formula & space group & functional & cell volume per atom [A^3/atom] & lab value \\
\hline
Na3As-type Na$_{3}$Sb & - & MACE-MPA-0+D3(BJ) (machine-learned potential) & 27.5 & volume 29.48 Å³/atom (diffraction) \\
Pb4SnS4Se & I4mm & PET-MAD-S 1.6 (machine-learned potential) & 27.1 & - \\